DFT results

Q: What does LMBJ give for Cd$_{3}$MgS$_{2}$Te$_{2}$ (Pmm2)?
A: The computed band gap E$_{g}$ is 1.99 eV.

Task: estimate the DFT-PBEsol result for TiMoGe (Pnma) (+2% uniaxial strain along [010]).
Answer: computed band gap E$_{g}$ 0.00 eV

Task: estimate the DFT-HSE06 result for Au$_{6}$CeSi$_{2}$ (P4/mmm).
Answer: computed band gap E$_{g}$ 0.00 eV

Task: estimate the DFT-PBEsol result for Al$_{3}$Mn$_{2}$Zn$_{3}$ (Pmmm).
Answer: computed band gap E$_{g}$ 0.00 eV

Task: estimate the vdW-DF-cx result for TlSe-type GaInSe$_{2}$.
Answer: computed band gap E$_{g}$ 0.00 eV

Q: What does RS-DDH give for orthorhombic Zn2AlNSe2 (Cmc2_1)?
A: The computed band gap E$_{g}$ is 2.86 eV.

Task: estimate the DFT-PBEsol result for KRb3Li4Te4 (I4mm) (-1.5% biaxial strain in the (001) plane, other dimensions held).
Answer: computed band gap E$_{g}$ 2.39 eV

Q: What does DFT-r2SCAN give for Cd$_{2}$CuGaS$_{4}$ (I$\bar{4}$2m) (under uniaxial strain of -1.5% in the [001] direction, other dimensions fixed)?
A: The computed band gap E$_{g}$ is 1.05 eV.

Q: What does DFT-PBEsol give for Bi$_{3}$Ga$_{2}$In$_{3}$P$_{2}$ (R3m)?
A: The computed band gap E$_{g}$ is 0.00 eV.

Task: estimate the HISS result for Cu$_{4}$PbS$_{4}$Se$_{2}$Si (Cm) (biaxially strained by -3.6% in the (001) plane) (remark: doubtful).
Answer: computed band gap E$_{g}$ 0.27 eV

Task: estimate the DFT-r2SCAN result for CSi$_{4}$Sn$_{3}$ (Pmm2) (biaxially strained by +2% in the (001) plane).
Answer: computed band gap E$_{g}$ 0.00 eV

Q: What does DFT-r2SCAN give for PtCu3 (Pm-3m) (+3% uniaxial strain along [110], other dimensions held)?
A: The computed band gap E$_{g}$ is 0.00 eV.
In experiments on unstrained PtCu3 (ordered L1_2, Pm-3m), the band gap is 0 eV (metallic, no gap).

Task: estimate the vdW-DF-cx result for Al$_{3}$Ga$_{3}$Sb$_{7}$Sc (R3m).
Answer: computed band gap E$_{g}$ 0.43 eV

Task: estimate the RS-DDH result for Ca3WO6 (P21/c) (at 3 GPa).
Answer: computed band gap E$_{g}$ 5.34 eV
In experiments on Ca3WO6 (P21/c) at ambient pressure, the band gap is 3.6 eV (powder, diffuse reflectance).

Q: What does TPSS give for PdSn$_{4}$ (Ccce) (+3% equibiaxial strain in (001), other strain components zero)?
A: The computed band gap E$_{g}$ is 0.00 eV.

Q: What does BEEF-vdW give for As$_{2}$CdLa$_{2}$O$_{2}$Zn (P$\bar{4}$m2)?
A: The computed band gap E$_{g}$ is 0.93 eV.

Q: What does AM05 give for AgScSe$_{2}$ (P$\bar{3}$m1)?
A: The computed band gap E$_{g}$ is 0.54 eV.

Q: What does HSE03 give for CrCs$_{4}$Te$_{4}$ (I$\bar{4}$2m)?
A: The computed band gap E$_{g}$ is 1.06 eV.

Task: estimate the GW (G0W0 from HSE06) result for Ag5S2Cl (C2/m).
Answer: computed band gap E$_{g}$ 2.14 eV

Q: What does DFT-HSE06 give for Ti3Pt2NiSi3 (P3m1) (-2% uniaxial strain along [11-20])?
A: The computed band gap E$_{g}$ is 1.24 eV.

Task: estimate the HSE06+D3 result for BF$_{2}$ (P2$_{1}$/c) (at 1 GPa).
Answer: computed band gap E$_{g}$ 6.80 eV

Task: estimate the HSEsol result for NbPdTaTe$_{6}$ (Cm).
Answer: computed band gap E$_{g}$ 0.00 eV

Task: estimate the B3PW91 result for BiGeLaN$_{2}$O$_{2}$ (P3m1).
Answer: computed band gap E$_{g}$ 2.45 eV

Task: estimate the PBEsol+D3(BJ) result for Cu$_{4}$P$_{5}$U$_{2}$ (I4/mmm).
Answer: computed band gap E$_{g}$ 0.00 eV

Task: estimate the HSE03 result for As$_{6}$Ca$_{4}$Cu$_{8}$GePb (I$\bar{4}$2m).
Answer: computed band gap E$_{g}$ 0.00 eV

Task: estimate the DFT-HSE06 result for MnS$_{3}$Se$_{3}$Sn$_{2}$ (Cm) (biaxially strained by +0.5% in the (001) plane).
Answer: computed band gap E$_{g}$ 0.30 eV

Task: estimate the TPSS result for Pd$_{3}$PtTi$_{4}$ (Fmm2).
Answer: computed band gap E$_{g}$ 0.00 eV

Task: estimate the DFT-HSE06 result for CsSn2Br5 (I4/mcm) (+3% uniaxial strain along [110], other dimensions held).
Answer: computed band gap E$_{g}$ 3.21 eV
Experimentally, unstrained CsSn2Br5 (I4/mcm) has an optical gap of 3.3 eV (powder, diffuse reflectance).

Task: estimate the HSE03 result for AlMn$_{4}$W (F$\bar{4}$3m).
Answer: computed band gap E$_{g}$ 0.00 eV

Task: estimate the DFT-HSE06 result for NaMoIn2F6 (P4/mmm) (P4/mmm order with 67% unlike pairs).
Answer: computed band gap E$_{g}$ 2.30 eV

Task: estimate the HSEsol result for M'-lutetium tantalate (P2/c) (biaxially strained by +1% in the (100) plane).
Answer: computed band gap E$_{g}$ 5.64 eV

Task: estimate the DD-r²SCANH result for W3S2Se4 (P3m1).
Answer: computed band gap E$_{g}$ 1.14 eV